| crystal | space group | system | measured | theory | remark | result |
|---|---|---|---|---|---|---|
| Zn₃Se₂Te | P31m | - | - | GLLB-SC | - | electron effective mass m* 0.12 mₑ |
| A15 V₃Pb | - | - | volume = 15.04 Å³/atom (diffraction) | r²SCAN | - | V/N 15.5 Å³/atom |
| HfTiFe₃As₂ | R3m | - | - | r²SCAN | - | median photon energy of the optical transitions 2.608 eV |
| SnGe3Te4 | R-3m | - | - | N12 | - | calculated lowest direct bandgap 0.222 eV |
| Rb₂SnBr₂I₂ | I4/mmm | on the lattice of Rb2GeBr2I2 | - | PET-OMAD-S (machine-learned potential) | - | C44 0.44 GPa; ν_VRH 0.393 |
| ordered Na₀.₈Li₀.₂I | R-3m | +2% biaxial strain in the (11-20) plane | - | SevenNet-l3i5 (machine-learned potential) | - | E_strained − E_unstrained 2.238 meV/atom; direction-averaged in-plane stress σip (positive for tension) 0.523 GPa |
| La₅V₂O₁₂ | C2/m | spins ferromagnetic | - | mBEEF | doubtful: it includes the strain energy of another functional's geometry | heat of formation -3.48 eV/atom |
| MoRu₁₂ | Im-3 | +0.75% biaxial strain in the (001) plane | - | r²SCAN | - | density ρ 11.66 g/cm^3; nearest-neighbor distance averaged over all atoms 2.590 angstrom; distance from molybdenum to the closest atom in its first coordination shell 2.647 angstrom; distance from molybdenum to the furthest atom in its first coordination sphere 2.675 angstrom; strain component in the direction normal to (001) -0.602 % |
| In6S2Se2Te5 | C2/m | - | - | TM | - | N(E) within ~0.4 eV of EF 0.234 states/eV per atom |
| niobium monoselenide (NbSe) | P6₃/mmc | on the lattice of NbS | - | LDA | - | N(E) within ~0.2 eV of EF 0.594 states/eV per atom; average Fermi velocity 5.644 10⁵ m/s |
| Ga₅AlP₅As | P3m1 | - | - | SCAN | - | hole eff. mass (directional harmonic avg.) 0.258 mₑ |
| TiNb2PtCu6 | P4mm | - | - | LDA | - | N(E) within ~0.2 eV of EF 0.768 states/eV per atom |
| PdO₂F₂ | P-1 | +2.4% biaxial strain in the (100) plane | - | rev-vdW-DF2 | - | V/N 13.1 Å³/atom |
| Ba₃Pb₅O₈ | I4mm | - | - | DD-r2SCANH | - | calculated lowest direct bandgap 3.078 eV; median photon energy of the optical transitions 6.465 eV |
| InAt | Fm-3m | - | - | HSE | - | calculated lowest direct bandgap 1.295 eV; hole eff. mass (directional harmonic avg.) 0.219 mₑ; shear modulus (VRH average) 6.07 GPa; aggregate Young's modulus Y (VRH) 15.89 GPa; C11 33.95 GPa; C12 3.80 GPa |
| gamma-GaSe | R3m | at 3 GPa | GaSe (P63/mmc) at ambient pressure: volume = 24.24 Å³/atom (diffraction) | rev-vdW-DF2 | - | V/N 23.0 Å³/atom |